| formula | symmetry | case | theory | remark | result | experimental value |
|---|---|---|---|---|---|---|
| HfSiO4 | Cmmm | -3% biaxial strain in the (001) plane, other dimensions held | WC | - | calculated lowest direct band-gap energy E_dir 1.951 eV | - |
| CMoNNb | P3m1 | - | DFT (PBE) | - | in-plane ρλ product 20.57 10⁻¹⁶ Ω m²; ρ_0 × λ (∥ c) 22.20 10⁻¹⁶ Ω m² | - |
| Ga6AlP3As4 | R3m | -1% biaxial strain in the (0001) plane | DFT (PBEsol) | - | (0001) out-of-plane strain 0.479 % | - |
| h-scandium(III) nitride | - | - | DFT-LDA | - | elastic Debye temperature θ_D 625.3 K | ScN (Fm-3m): Debye temperature 721 K |
| CdO6Si2Zn | Cm | +0.75% biaxial strain in the (010) plane | PET-OMat-S (machine-learned potential) | - | total energy per atom referenced to zero strain 1.266 meV/atom; average of the two in-plane principal stresses (tension taken as positive) 2.679 GPa | - |
| CaFe4Ta | F-43m | - | DFT (PBEsol) | - | magnetization M 0.96 μ_B/atom | - |
| wurtzite InP | P63mc | +2% biaxial strain in the (0001) plane, other dimensions held | GFN1-xTB (tight binding) | - | frequency of the lowest Γ-point optical mode (negative values denote imaginary frequencies) 49.83 1/cm | - |
| BiS3Sb | - | ultrathin sheet, +1.5% biaxial strain in its plane | PBEsol+D3(BJ) | - | total energy per atom referenced to zero strain 3.356 meV/atom; average in-plane stress (tensile positive) 1.440 N/m | - |
| Ba3Bi2Sr | Immm | +1.5% biaxial strain in the (010) plane, other dimensions held | DFT (PBE) | - | average DOS within approximately ±0.2 eV of the Fermi level 0.452 states/eV per atom; total energy per atom referenced to zero strain 3.270 meV/atom; average of the two in-plane principal stresses (tension taken as positive) 0.787 GPa | - |
| InO4ScZn | R3m | - | MACE-MPA-0 (machine-learned potential) | - | second-order elastic constant C44 48.34 GPa; ν_H 0.335; isotropic aggregate V_P 6.202 km/s; v_t (polycrystal) 3.092 km/s; elastic Debye temperature θ_D 438.2 K | - |
| AlInO3 | R3c | - | r2SCAN meta-GGA | without LO-TO splitting | highest-frequency Γ mode without LO–TO splitting 698 1/cm | - |
| simple cubic arsenic | - | - | SCAN | - | V/N 19.5 A^3/atom | As (R-3m): volume 21.30 Å³/atom (4 K, diffraction) |
| BaFe2O6Sn | P4/mmm | - | PET-OMat-S (machine-learned potential) | - | shear modulus (VRH average) 52.23 GPa; VRH Young's modulus 139.3 GPa; second-order elastic constant C11 171.3 GPa; second-order elastic constant C12 134.3 GPa; second-order elastic constant C13 104.0 GPa; second-order elastic constant C33 235.1 GPa | - |
| AlSSeTl | R3m | +2.25% biaxial strain in the (0001) plane, other dimensions held | r2SCAN meta-GGA | - | total energy per atom referenced to zero strain 9.467 meV/atom; average of the two in-plane principal stresses (tension taken as positive) 2.963 GPa | - |
| GaIn4P5 | Imm2 | -1.2% uniaxial strain along [001] | r2SCAN meta-GGA | - | calculated E_g 1.19 eV | unstrained Ga0.2In0.8P (alloy, F-43m): band gap 1.54 eV (single crystal, 300 K, direct, absorption) |
| B4NPSb2 | R3m | - | PET-OMat-S (machine-learned potential) | - | frequency of the lowest Γ-point optical mode (negative values denote imaginary frequencies) -239.1 1/cm | - |